Computed values

Task: estimate the GGA-PBEsol result for a Mn substitutional on Nb (Mn_Nb) in NbMoRu2 in P4/mmm, no. 123 (1 in 8).
Answer: density of states within about 0.4 eV of the Fermi level 0.998 states/eV per atom

Q: What does AM05 give for a W substitutional on Ta (W_Ta) in TaNb3C3 in R3m, no. 160 (1 in 4) (remark: doubtful: it includes the strain energy of another functional's geometry)?
A: The substitution energy is 1.0 eV.

Task: estimate the PBEsol+D3(BJ) result for a sheet of rhombohedral Bi2Se3 in R-3m (1 layer).
Answer: electron affinity 4.9 eV

Experiment gives Al0.5Ga1.5O3 (alloy, monoclinic beta, C2/m) a band gap of 5.15 eV (film, XPS energy loss onset).
Q: What does HSE06@PBE give for Ga3AlO6 in Cm?
A: The calculated band gap is 4.5 eV.

Task: estimate the GGA-PBEsol result for the (100) surface of LaMnAs in P4/nmm (8.0 Å film).
Answer: surface energy 1.0 J/m²

Task: estimate the optB86b-vdW result for a MgInAlO4(11-20) slab in R3m, no. 160 (8.3 Å film) (remark: doubtful: it includes the strain energy of another functional's geometry).
Answer: surface energy 1.5 J/m²

Task: estimate the PBE+D3(BJ) result for ordered W0.75Mo0.25S2 in Cm, no. 8.
Answer: mean spacing of the layers 6.022 Å

Q: What does PET-OMat-S (machine-learned potential) give for GeSb2Se4 in R3m, no. 160 (remark: doubtful: it includes the strain energy of another functional's geometry)?
A: The formation energy is -0.2 eV per atom.

Task: estimate the vdW-DF-cx result for an ordered Ta0.5Nb0.5N(11-20) slab in P-6m2, no. 187 (4.4 Å film) (remark: doubtful: it includes the strain energy of another functional's geometry).
Answer: surface energy 3.7 J/m²

Task: estimate the PET-OMat-S (machine-learned potential) result for ordered Sc0.5In0.5N in R-3m, no. 166.
Answer: volume 12 Å³ per atom

Task: estimate the GGA-PBE result for Ge2ScBi3Se4Te4 in Pmm2, no. 25 (remark: doubtful: the cell and its end members may not have kept one structure).
Answer: energy of mixing from GeSc2Se2Te2 and GeBi2Se2Te2 in the Pmm2 structure 40.10 meV/atom

Q: What does PET-OMAD-S (machine-learned potential) give for a neutral Au interstitial in Sc2AuGaTe5 in P3m1 (36-atom cell, from the pure elements) (remark: doubtful: it includes the strain energy of another functional's geometry)?
A: The formation energy is -0.5 eV.